Simulation summary

C4H11NO2Te in Pmn21 | rev-vdW-DF2 | theoretical bandgap energy 2.87 eV
wurtzite indium(III) arsenide | r²SCAN+D4 | theoretical bandgap energy 0.19 eV [lab value: InAs (wurtzite, P63mc): band gap 0.44 eV (nanostructure, 300 K, polarized photocurrent spectroscopy)]
Pb3SnSeTe2S in Pmm2, Pmm2 order with 46% unlike pairs | HSE (remark: doubtful: the cell's symmetry or starting geometry may have kept it from a lower structure) | theoretical bandgap energy 0.47 eV
Cu5Li4 in I4/mmm | GGA-PBEsol | cell volume per atom 12.2 Å^3/atom
ordered Ba0.8Ca0.2O in I4/m | GGA-PBEsol | theoretical bandgap energy 2.04 eV
Pd3Zn in Imm2 | r²SCAN (remark: doubtful: it includes the strain energy of another functional's geometry) | E_form -0.32 eV atom⁻¹
6R-tantalum(IV) sulfide, -1.6% uniaxial strain along [1-100] | rev-vdW-DF2 | cell volume per atom 18.8 Å^3/atom [lab value: unstrained TaS2 (Fmm2): volume 35.06 Å³/atom (diffraction)]
CoCu2Al4 in R-3m | HSE (remark: doubtful) | E_form -0.15 eV atom⁻¹
IrCuZn6 in Pmm2 | optB86b-vdW | electronic density of states near the Fermi level (within about 0.2 eV) 0.299 states/eV per atom
CaRuC in P4/nmm, at 4.5 GPa | GGA-PBEsol | cell volume per atom 17.0 Å^3/atom
HfTa2Ge2 in P4/mbm, +2% uniaxial strain along [110] | PET-OMat-S (machine-learned potential) | energy difference ΔE with respect to the unstrained lattice 4.419 meV atom⁻¹ | stress along the uniaxial loading direction (positive for tension) 4.037 GPa
Co2InAg3Al4 in Amm2 | GGA-PBEsol | cell volume per atom 14.8 Å^3/atom